DFT results

Compound & Space group & Case & Method & Remark & Largest spin moment on one atom [μB] & expt. \\
\hline
Ca2LaRuO6 & R-3 & - & optB88-vdW & - & 1.902 & - \\
TiMnIrSn & F-43m & (110) surface, 4.4 Å film & PBEsol & doubtful & 2.913 & - \\
tetragonal AlMn2Si & I4/mmm, tetragonal & (100) slab, slab thickness = 3.7 Å & SOGGA & - & 3.062 & - \\
orthorhombic copper germanate & - & - & HSE06+D3(BJ) & - & 0.752 & - \\
triclinic MoS8V3 & P1, triclinic & - & HISS & - & 1.417 & - \\
tetragonal AlFe2Mn & I4/mmm, tetragonal & - & PBEsol & - & 2.138 & - \\
hexagonal K2UF6 (potassium hexafluorouranate(IV)) & P-62m, hexagonal & - & HSE06 & - & 1.697 & - \\
tetragonal Cs2F5MoO & I4mm, tetragonal & - & r2SCAN & - & 0.534 & - \\
cubic CrF6K2Na & Fm-3m, cubic & (110) slab, slab thickness = 11.7 Å & LDA & - & 2.685 & - \\
orthorhombic SrRuO3 (SRO) & Imma, orthorhombic & - & HSE06 & - & 1.442 & SrRuO3 (Pnma): ordered moment 1.4 μB (for Ru, neutron powder diffraction) \\
monoclinic CoGaMo4S3Se5 & Cm, monoclinic & - & r2SCAN & - & 1.460 & - \\
monoclinic Cl4F2K2Ru & C2/m, monoclinic & - & HLE16 & - & 1.732 & - \\
MoTa4 & - & (001) film, approximately 8 Å thick, {100} in cubic notation, with zirconium replacing the outermost tantalum & LDA (VWN) & doubtful: a missing or small moment may come from starting with too little spin, or none & 0.000 & - \\
HfVF6 & Fm-3m & - & PBEsol & - & 2.314 & - \\
wolframite-type iron(II) molybdate & P2/c, monoclinic & (001) slab, slab thickness = 4.9 Å & HSE06 & - & 3.406 & - \\
hexagonal AtOTl3 & P6_3/mmc, hexagonal & neutral H interstitial (H_i), periodic cell with 30 atoms & SOGGA11 & doubtful: differences from other cells or methods may come from unequal k-meshes, smearings or other settings & 0.185 & - \\
monoclinic La2O6ScTi & P2_1/c, monoclinic & (010) slab, slab thickness = 11.3 Å & HSEsol & - & 0.705 & - \\
trigonal MnO6Pd2 & P-31m, trigonal & - & HSE12 & - & 2.878 & - \\
triclinic BaF8Sn2V & P-1, triclinic & - & HISS & - & 2.451 & - \\
Ca5MnSe6 & C2/m & - & EV93 & - & 4.419 & - \\
monoclinic CsMoO3 & P2_1/m, monoclinic & - & LDA & - & 0.820 & - \\
Na2Li2NpO5 & Cm & (010) surface, 9.0 Å film & PBEsol & - & 0.920 & - \\
tetragonal LiN2U & I4_1/amd, tetragonal & - & r2SCAN & - & 1.090 & - \\
O3SiV & - & (001) film, ca. 10 Å thick, in the ordered crystal's own setting & HISS & not the ground state & 2.321 & - \\
tetragonal CrO4Sn & I-4m2, tetragonal & - & HISS & - & 1.911 & - \\
tetragonal CaCoO & P4_2/mmc, tetragonal & - & HISS & doubtful: the run may have ended in a false, metastable or unconverged electronic or spin state & 1.411 & - \\
tetragonal Cs4O4Ru & I4/m, tetragonal & (001) slab, slab thickness = 5.9 Å & r2SCAN & not the ground state & 1.165 & - \\
tetragonal Ba3In2O5Se & P4/mmm, tetragonal & Bi dopant on a Se site (BiSe), sublattice concentration 1/4 & LDA & doubtful: differences from other cells or methods may come from unequal k-meshes, smearings or other settings & 0.071 & - \\
cubic Ca2NH (calcium nitride hydride) & Fd-3m, cubic & neutral H self-interstitial (H_i), periodic cell with 32 atoms & r2SCAN & - & 0.169 & - \\
moissanite-6H (silicon carbide) & - & Mo dopant on a Si site (MoSi) (site 1 of 3), 4.17% Mo doping & r2SCAN & doubtful & 1.091 & - \\
Ba12Ni4SiO15 & C2 & - & r2SCAN+rVV10 & - & 1.418 & - \\
rutile GeO2 & P42/mnm & Rh substituting for Ge, 1 in 8 & PBEsol & doubtful: differences from other cells or methods may come from unequal k-meshes, smearings or other settings & 0.493 & - \\